Computed values

* LiCd2FeTe4 in Pm: r2SCAN+rVV10 E_f -0.4 eV atom⁻¹
* CdAs2 (cadmium diarsenide) in I4_122: r²SCAN computed smallest valence-to-conduction band separation at the same k-point 1.18 eV
* HfSiS in P4/nmm: PBE shear modulus G 92 GPa, Young's modulus E 224 GPa
* LaBiAl2O6 in Pc: HSE06 computed smallest valence-to-conduction band separation at the same k-point 5.06 eV
* Na2FeNbO6 in R3: PBE average volume per atom 12 Å³ per atom
* CsCu2F7 in P4/mmm, transition: Néel: PBE linear response, mean field Néel temperature in the mean-field approximation (linear response) 811 K
* NaRhCd3 in P-3m1: r2SCAN+rVV10 ρ_calc 7.04 g cm⁻³, decomposition energy ΔEd (compound minus competing phases) 97 meV/atom, cohesive energy Ec 2.25 eV atom⁻¹, density of states at the Fermi level 0.43 per eV per atom
* K2NiCl6 in P6_3mc: r2SCAN+rVV10 computed energy band gap 0.9 eV
* La2Os2I in P63/mmc: r2SCAN+rVV10 largest site-resolved magnetic moment 0.17 μ_B, net magnetization 0.07 T, modulus of the electron spin polarization P(EF) 1 %
* YCuSn in P63mc: PBE total magnetic moment per atom 0.0 Bohr magnetons per atom
* HfTe3 (hafnium tritelluride) in P2_1/m: PBE ρ_calc 7.57 g cm⁻³, decomposition energy ΔEd (compound minus competing phases) 23 meV/atom, cohesive energy Ec 4.03 eV atom⁻¹, density of states at the Fermi level 0.34 per eV per atom
* SrIn4 in C2/m: r²SCAN total magnetic moment per atom 0.0 Bohr magnetons per atom
* CdInGaTe4 in I-4: r2SCAN+rVV10 average volume per atom 34 Å³ per atom
* Sr4Cu3GaO8 in I4/mmm: a study of an altermagnet's splitting in HSE06 (with r2SCAN's k-mesh correction) (remark: from a coarse k-mesh) mean AM spin splitting at the HSE06 level 0.055 eV
* Ni2Ta6C3S6 in P-3m1: r2SCAN+rVV10, from the Fermi surface average plasma frequency ωp 1.72 eV
* ScCuSn in F-43m: r²SCAN total magnetic moment per atom 0.0 Bohr magnetons per atom
* CuSO4 (copper(II) sulfate) in P2_1/m: r²SCAN total magnetic moment per atom 0.0 Bohr magnetons per atom
* BiCuTeBr2 in P-3m1: HSEsol computed energy band gap 2.2 eV
* Ca4Pd3 in P6/mmm: r²SCAN E_f -0.3 eV atom⁻¹
* SrRu2O6 in P-31m: HSE06 computed smallest valence-to-conduction band separation at the same k-point 2.49 eV, ρ_calc 5.20 g cm⁻³; vs measured: band gap 0.4 eV (single crystal, 10 K, Ru L3 RIXS)
* Zn2Ti3O8 in P4332: r²SCAN ρ_calc 4.55 g cm⁻³, decomposition energy ΔEd (compound minus competing phases) -12 meV/atom, cohesive energy Ec 5.88 eV atom⁻¹; vs measured: density 4.52 g/cm³ (ordered spinel, X-ray density)
* ordered MgTe0.5S0.5 in Cmmm: PBE total magnetic moment per atom 0.0 Bohr magnetons per atom
* beta-BFO in Pnma: r2SCAN+U total magnetic moment per atom 0.0 Bohr magnetons per atom; vs measured: BiFeO3 (perovskite): saturation moment per atom 0.01 μB (in a saturating field, 5 K, weak ferromagnetism of canted antiferromagnet, epitaxial film, SQUID magnetometry)
* Cd2B2O5 (cadmium pyroborate) in P-1: TASK computed Eg,dir^TASK − Eg,fund^TASK 0.03 eV
* MnF2 (manganese difluoride) in P-3m1: r2SCAN+U (remark: the magnetic order is undecided) largest site-resolved magnetic moment 4.29 μ_B, net magnetization 1.42 T, lowest energy among non-FM spin configurations, referenced to FM 0.0 meV per magnetic atom; vs measured: MnF2 (rutile, P42/mnm): ordered moment 5 μB (for Mn)
* Au3P3H4 in C2/c: HSE06 computed smallest valence-to-conduction band separation at the same k-point 2.75 eV
* VSi2O6 in P-1: r2SCAN+rVV10 computed energy band gap 1.2 eV
* defect chalcopyrite zinc thiogallate: HSEsol total magnetic moment per atom 0.0 Bohr magnetons per atom
* Ta2V2CrOs3 in Pm: r²SCAN computed energy band gap 0.0 eV
* U2Co3Al in P6_3/mmc: PBE ρ_calc 12.89 g cm⁻³, decomposition energy ΔEd (compound minus competing phases) 45 meV/atom, cohesive energy Ec 5.50 eV atom⁻¹, density of states at the Fermi level 1.60 per eV per atom; vs measured: density 12.97 g/cm³ (MgZn2 type, X-ray density)
* CrN (chromium mononitride) in P-6m2: PBE bulk modulus 357 GPa; vs measured: CrN (Pnma): bulk modulus 243 GPa (zero-pressure modulus from compression)
* HfNiP in P63/mmc: r²SCAN bulk modulus 196 GPa